{"formula": "Hf(SO₄)₂·4H₂O", "sg": "#70", "xc": "r2SCAN+rVV10", "effective mass of electrons [m_0]": 6.00}
{"formula": "C₄H₆FN₃Zn", "sg": "#122", "xc": "r2SCAN+rVV10", "volume [Å³ per atom]": 9.6, "observed": "volume = 9.76 Å³/atom (293 K, diffraction)"}
{"formula": "ThGeI₆", "sg": "#162", "xc": "r2SCAN+rVV10", "nearest-neighbour bond length d(Ge–I) [Å]": 3.03, "nearest-neighbour bond length d(Th–I) [Å]": 3.08}
{"formula": "Nb₃Pt₂N", "sg": "#213", "xc": "r²SCAN", "elastic stiffness constant C11 [GPa]": 388, "elastic stiffness constant C12 [GPa]": 209, "elastic stiffness constant C44 [GPa]": 111}
{"formula": "MgFeF4", "sg": "P-1", "xc": "r2SCAN+U", "conduction-band density-of-states effective mass [m_0]": 4.7, "effective density of states in the conduction band at 300 K [cm⁻³]": 2.5e+20, "CB1–CB2 separation within the CBM spin channel [eV]": 0.10, "energy separation to the opposite-spin conduction band minimum [eV]": 0.09, "density of states effective mass of holes [m_0]": 26, "effective density of states for holes at T = 300 K [cm⁻³]": 3.3e+21}
{"formula": "Y₄InC₂S", "sg": "#187", "xc": "r²SCAN", "heat of formation [eV per atom]": -1.02}
{"formula": "BaFeRuP₂", "sg": "#119", "xc": "r²SCAN", "Bader volume averaged over Ba sites [Å3]": 25.6, "Bader volume averaged over Fe sites [Å3]": 11.7, "Bader volume averaged over Ru sites [Å3]": 17.3, "Bader volume averaged over P sites [Å3]": 21.1}
{"formula": "PrSiP₃", "sg": "#33", "xc": "r²SCAN", "G-modulus [GPa]": 43.8, "E [GPa]": 108, "Poisson coefficient": 0.23, "mass per unit volume [g/cc]": 4.02, "bulk modulus B [GPa]": 66.2, "Ranganathan–Ostoja-Starzewski anisotropy index": 0.32}
{"formula": "Pd₄AgAu₅", "sg": "#123", "xc": "r²SCAN", "Drude plasma frequency [eV]": 5.60, "root-mean-square Fermi velocity [×10⁵ m/s]": 7.56, "interconnect figure of merit ρλ [×10⁻¹⁶ Ω m²]": 14.1, "ħω_p,min [eV]": 5.34, "largest intraband plasma frequency [eV]": 5.73, "ρ × λ (best axis) [×10⁻¹⁶ Ω m²]": 13.1}
{"formula": "Ca₃InSn₂", "sg": "#123", "xc": "r²SCAN", "Drude plasma frequency [eV]": 5.45, "root-mean-square Fermi velocity [×10⁵ m/s]": 9.10, "interconnect figure of merit ρλ [×10⁻¹⁶ Ω m²]": 15.6, "ħω_p,min [eV]": 3.85, "largest intraband plasma frequency [eV]": 6.09, "ρ × λ (best axis) [×10⁻¹⁶ Ω m²]": 12.6}
{"formula": "RbBaNbSe4", "sg": "P21/m", "xc": "r2SCAN+rVV10", "Rb 4p orbital occupancy per atom": 6.0, "barycentre of the filled part of the Rb 4p band referenced to the valence band edge Ev [eV]": -10.19, "Ba 5p orbital occupancy per atom": 6.0, "barycentre of the filled part of the Ba 5p band referenced to the valence band edge Ev [eV]": -12.32, "Nb 4d orbital occupancy per atom": 4.0, "Se 4p orbital occupancy per atom": 4.8}
{"formula": "NiIr₂O₆", "sg": "#150", "xc": "r2SCAN+U", "G-modulus [GPa]": 115, "E [GPa]": 297, "Poisson coefficient": 0.29, "mass per unit volume [g/cc]": 9.86, "bulk modulus B [GPa]": 237, "Ranganathan–Ostoja-Starzewski anisotropy index": 0.85}
{"formula": "CsBr₂F₁₁", "sg": "#140", "xc": "r²SCAN", "Bader volume averaged over Cs sites [Å3]": 36.6, "Bader volume averaged over Br sites [Å3]": 9.4, "Bader volume averaged over F sites [Å3]": 16.3}
{"formula": "TlBa₂LaF₈", "sg": "#119", "xc": "r2SCAN with spin–orbit coupling", "energy separation of the spin-split valence bands [meV]": 1, "spin-splitting energy ΔE (CB) [meV]": 9}
{"formula": "C16H17IO3", "sg": "P-1", "xc": "r2SCAN+rVV10", "electric field gradient (EFG) Vzz at iodine nuclei [×10²¹ V/m²]": 103, "quadrupole asymmetry parameter for iodine": 0.09, "modulus of the iodine nuclear quadrupole coupling e²Qq/h [MHz]": 1720, "highest-frequency I NQR line [MHz]": 515}
{"formula": "Ti4Ag3", "sg": "I4/mmm", "xc": "r²SCAN", "heat of formation [eV per atom]": -0.05}